## Sn2(SO4)F2·H2O (P21/c, No. 14)
r2SCAN+rVV10 results
atomic volume: 13.0 Å^3/atom
experiment: volume 13.54 Å³/atom (diffraction)

## Sc0.5Hf0.5Al3 (Pm-3m), random alloy
DFT-r2SCAN results
atomic volume: 16.9 Å^3/atom

## LaCu0.5Ga0.5O3 (R-3c, No. 167), random mixed crystal
DFT-r2SCAN results
remark: The cell didn't keep the structure that is given, since the atoms of one kind of site moved 0.19 Å together, so its values are those of a distorted form
atomic volume: 11.7 Å^3/atom

## kappa-gallia
DFT-r2SCAN results
atomic volume: 10.2 Å^3/atom
experiment: Ga2O3 (C2/m): volume 10.44 Å³/atom (273 K, diffraction)